LaGaO3 (I4/mcm)
functional: r2SCAN
volume per atom: 12 Å^3/atom
observed: LaGaO3 (Pnma): volume 11.78 Å³/atom (diffraction)

cubic CaSn₃ (Pm3̄m)
functional: PBE
volume per atom: 27 Å^3/atom
observed: volume 26.49 Å³/atom (diffraction)

rhombohedral BeSiF₆ (R3̄)
functional: r²SCAN+rVV10
volume per atom: 9 Å^3/atom

trigonal GaZrS₃ (P3̄m1)
functional: r²SCAN+rVV10
volume per atom: 22 Å^3/atom

orthorhombic Ca₃MgSi₂ (Pmn2₁)
functional: r²SCAN+rVV10
volume per atom: 25 Å^3/atom

tetragonal Co₃MnO₄ (I4/mmm)
functional: r²SCAN+U
volume per atom: 10 Å^3/atom

rhombohedral SrIr₂Al (R3̄m)
functional: r2SCAN
volume per atom: 18 Å^3/atom

monoclinic SmZrF₇ (P2₁/c)
functional: r2SCAN
volume per atom: 16 Å^3/atom
observed: SmZrF7 (P21): volume 15.87 Å³/atom (diffraction)

TiNi3P2 (Pmn21)
functional: PBEsol
volume per atom: 12 Å^3/atom

cubic Ba₈Ge (Fm3̄m)
functional: r2SCAN
volume per atom: 64 Å^3/atom

hexagonal Sr₃BP₃ (P6₃/m)
functional: r2SCAN
volume per atom: 27 Å^3/atom

hexagonal KSiP (P6₃mc)
functional: r2SCAN
volume per atom: 24 Å^3/atom

cubic ZnSc₂S₄ (Fd3̄m)
functional: r2SCAN
volume per atom: 21 Å^3/atom

ScRuAs (P-62m)
functional: r2SCAN
volume per atom: 16 Å^3/atom

K3OBr (C2/m)
functional: vdW-DF-cx
volume per atom: 30 Å^3/atom

rhombohedral KZn₄Sb₃O₁₂ (R3)
functional: r2SCAN
volume per atom: 13 Å^3/atom
observed: volume 12.44 Å³/atom (293 K, diffraction)

monoclinic RbVMoO₆ (Cc)
functional: r2SCAN
volume per atom: 14 Å^3/atom

cubic NiCuBe₂ (Fm3̄m)
functional: r2SCAN
volume per atom: 9 Å^3/atom

rhombohedral Ti₂Ta₂CN₃ (R3̄m)
functional: r2SCAN
volume per atom: 10 Å^3/atom

LaPd2Al3 (P6/mmm)
functional: r2SCAN
volume per atom: 19 Å^3/atom
observed: volume 18.51 Å³/atom (diffraction)

Hf4CNCl4 (P2/m)
functional: r²SCAN+rVV10
volume per atom: 17 Å^3/atom

HgGa3 (Pm-3m)
functional: r²SCAN+rVV10
volume per atom: 19 Å^3/atom

cubic Na₅Sn (F4̄3m)
functional: r2SCAN
volume per atom: 30 Å^3/atom

cubic Ba₂YPO₆ (Fm3̄m)
functional: r²SCAN+rVV10
volume per atom: 13 Å^3/atom